First-principles data

Task: estimate the r2SCAN+U result for Bi2FeO6 (P321).
Answer: maximum on-site magnetic moment 3.96 Bohr magnetons, net magnetization 0.45 T, abs(P(EF)) 11 % and energy advantage of parallel spin alignment over the best alternative arrangement 6 meV per magnetic atom

Task: estimate the r²SCAN result for TiCoPt2 (P4/mmm).
Answer: maximum on-site magnetic moment 1.75 Bohr magnetons, net magnetization 0.00 T, abs(P(EF)) 0.00 % and energy advantage of parallel spin alignment over the best alternative arrangement -66 meV per magnetic atom

Task: estimate the r²SCAN result for Co5Al3 (P4/mmm).
Answer: maximum on-site magnetic moment 2.17 Bohr magnetons, net magnetization 0.68 T, abs(P(EF)) 23 % and energy advantage of parallel spin alignment over the best alternative arrangement 9 meV per magnetic atom

Q: What does r2SCAN+U give for Sr(VO)2(PO4)2 (Fdd2) (remark: the magnetic order is undecided)?
A: The maximum on-site magnetic moment is 0.75 Bohr magnetons, the net magnetization is 0.14 T and the energy advantage of parallel spin alignment over the best alternative arrangement is 0.0 meV per magnetic atom.
As measured, Sr(VO)2(PO4)2 (Fdd2) has an ordered moment of 0.9 μB (powder, for V, 1.8 K, saturation magnetization per V).

Q: What does r²SCAN give for FeNi5P (P4/mmm)?
A: The maximum on-site magnetic moment is 3.37 Bohr magnetons, the net magnetization is 0.00 T, the abs(P(EF)) is 0.00 % and the energy advantage of parallel spin alignment over the best alternative arrangement is -22 meV per magnetic atom.

Q: What does r2SCAN+U give for double perovskite NiMnIn2O6?
A: The maximum on-site magnetic moment is 2.74 Bohr magnetons, the net magnetization is 0.56 T and the energy advantage of parallel spin alignment over the best alternative arrangement is 9 meV per magnetic atom.
In the lab, it shows an ordered moment of 3 μB (for Mn, 1.5 K, neutron powder diffraction).

Task: estimate the r2SCAN+U result for Ba2NiWO6 (Fm-3m).
Answer: maximum on-site magnetic moment 1.73 Bohr magnetons, net magnetization 0.00 T and energy advantage of parallel spin alignment over the best alternative arrangement -12 meV per magnetic atom
Experimentally, it has an ordered moment of 2.3 μB (perovskite, for Ni, neutron diffraction).

Q: What does r²SCAN give for Cr3Te2S2 (C2/m)?
A: The maximum on-site magnetic moment is 3.27 Bohr magnetons, the net magnetization is 0.77 T, the abs(P(EF)) is 100 % and the energy advantage of parallel spin alignment over the best alternative arrangement is 14 meV per magnetic atom.